First-principles data

Hf2GaAl [P21/c] / r²SCAN / compression modulus 126 GPa
Ta-Ir-Au compound TaIr$_3$Au$_2$ [P-3m1] / r²SCAN / compression modulus 248 GPa
manganese silicide (MnSi) [Pnma] / r²SCAN / compression modulus 100 GPa; vs measured: MnSi (P213): bulk modulus 164 GPa
Sn$_2$(AsO$_4$)(PO$_4$)(OH)$_2$·2H$_2$O [P1] / r²SCAN / compression modulus 50 GPa
Lu$_2$Th(CN$_2$)$_5$ [Pmmm] / r²SCAN / compression modulus 94 GPa
platinum rhodium selenide (Pt$_3$Rh$_4$Se$_{13}$) [P-3] / r²SCAN+rVV10 / compression modulus 68 GPa
Cs$_7$SbTe$_2$ [P2/m] / r²SCAN+rVV10 / compression modulus 12 GPa
yttrium silver aluminum oxide (Y$_{23}$AgAl$_8$O$_{48}$) [Pm] / r²SCAN / compression modulus 145 GPa
rubidium copper phosphide (Rb$_2$CuP) [Cmcm] / r²SCAN+rVV10 / compression modulus 24 GPa
CaCoSi2 [Cmcm] / r²SCAN / compression modulus 102 GPa
Hf-Co-Bi compound Hf$_2$CoBi [P4/nmm] / r²SCAN / compression modulus 46 GPa
Mg$_2$Sc$_2$SbN$_5$ [P-1] / r²SCAN+rVV10 / compression modulus 189 GPa
actinium tantalum nitride (Ac$_3$Ta$_3$N$_8$) [P4/mbm] / r²SCAN / compression modulus 193 GPa
Pb$_2$TeO$_5$ [C2/c] / r²SCAN+rVV10 / compression modulus 88 GPa
potassium arsenide (K$_5$As$_4$) [P-1] / r²SCAN+rVV10 / compression modulus 14 GPa
Mg$_6$Ga$_2$As$_2$Se$_5$ [R-3m] / r²SCAN+rVV10 / compression modulus 68 GPa